Simulation summary

DFT (r2SCAN) predicts that Cs1 F3 H2 in Imm2 has a volume of 19.9 Å³/atom.

DFT (r2SCAN) predicts that Dy3GaO6 in Cmc21 has a volume of 13.2 Å³/atom. In experiments on it, the volume is 13.43 Å³/atom (diffraction).

r2SCAN+rVV10 gives KNaNb$_{2}$O$_{6}$ (KNN) in R3 a volume of 12.5 Å³/atom.

r2SCAN+D4 gives Hg1 Nb1 O6 V1 in Cm a volume of 12.8 Å³/atom.

DFT (r2SCAN) predicts that LiAlF$_{4}$ (lithium tetrafluoroaluminate) in P4/mmm has a volume of 15.2 Å³/atom.

DFT (r2SCAN) gives CuSbF$_{6}$ (copper(I) hexafluoroantimonate) in R-3 a volume of 14.9 Å³/atom.

DFT (r2SCAN) predicts that Cu1 In1 La1 in P-62m has a volume of 23.5 Å³/atom.

DFT (r2SCAN) gives Si1 Sn3 Zr5 in P6$_{3}$/mcm a volume of 21.3 Å³/atom.

r2SCAN+rVV10 predicts that Ag2 Ba3 Te6 in Imm2 has a volume of 33.2 Å³/atom.

DFT (r2SCAN) predicts that Hg2 Na1 Sr1 in Fm-3m has a volume of 28.4 Å³/atom.

DFT (r2SCAN) gives Rb2UO2Cl4 in C2/m a volume of 26.9 Å³/atom.

r2SCAN+rVV10 gives Ba1 Br3 Tl1 in R-3 a volume of 40.4 Å³/atom.

DFT (r2SCAN) gives spinel tin(IV) nitride in Fd-3m a volume of 13.2 Å³/atom.

DFT (r2SCAN) predicts that P1 Rh1 Si1 Th2 in P6$_{3}$/mmc has a volume of 22.9 Å³/atom.

DFT (r2SCAN) predicts that MgHfSb in P4/nmm has a volume of 22.7 Å³/atom.

DFT (r2SCAN) predicts that Nb1 Ru3 Y2 in R-3m has a volume of 18.7 Å³/atom.

r2SCAN+rVV10 gives InAlS3 in R3m a volume of 21.5 Å³/atom.

DFT (r2SCAN) predicts that Tc4RuB2 in C2/c has a volume of 11.8 Å³/atom.

r2SCAN+rVV10 gives As2 Mg2 Zn1 in I-42d a volume of 22.4 Å³/atom.

DFT (r2SCAN) predicts that Lu4YB2N2 in P-3m1 has a volume of 16.3 Å³/atom.

DFT (r2SCAN) predicts that Ir1 Rh4 Sc1 in Cmmm has a volume of 14.5 Å³/atom.

DFT (r2SCAN) gives F1 Nb3 O7 in Cmm2 a volume of 14.4 Å³/atom.

hybrid DFT (HSE06) gives Li$_{8}$SnO$_{6}$ (octalithium stannate) in R-3 a volume of 8.6 Å³/atom. In experiments on Li8SnO6 (R-3), the volume is 8.77 Å³/atom (diffraction).

DFT (r2SCAN) predicts that Cu1 Hf1 Si1 in Pnma has a volume of 15.0 Å³/atom.

DFT (r2SCAN) predicts that Cd1 Lu1 Pd2 in Fm-3m has a volume of 18.3 Å³/atom.

r2SCAN+rVV10 gives N2 Na1 Ta1 in R-3m a volume of 11.8 Å³/atom.

r2SCAN+rVV10 gives F2 K1 Nb1 O2 in Cmc2$_{1}$ a volume of 15.4 Å³/atom.

r2SCAN+rVV10 predicts that Li3BaCd2P3 in P63/mmc has a volume of 19.9 Å³/atom.

DFT (r2SCAN) predicts that As2 Au3 Ca3 Sn1 in P-62m has a volume of 21.9 Å³/atom.

DFT (r2SCAN) gives Ge3 Sc5 in P6$_{3}$/mcm a volume of 20.1 Å³/atom.

DFT (r2SCAN) predicts that Na2SrTa2O7 in I4/mmm has a volume of 13.3 Å³/atom.

r2SCAN+rVV10 predicts that BaAgTeBr in P4/nmm has a volume of 30.2 Å³/atom.